First-principles data

MACE-MPA-0 (machine-learned potential) run on CuAl (P4/mmm) (remark: doubtful: it relaxed to a cell whose proportions differ from the given one's by over 8%) finished: volume per atom = 13.4 Å³/atom; vs experimental value: CuAl (C2/m): volume = 14.03 Å³/atom (diffraction)
DFT (r2SCAN) run on MgGa2S3Te (P1) finished: effective mass of electrons = 0.27 m₀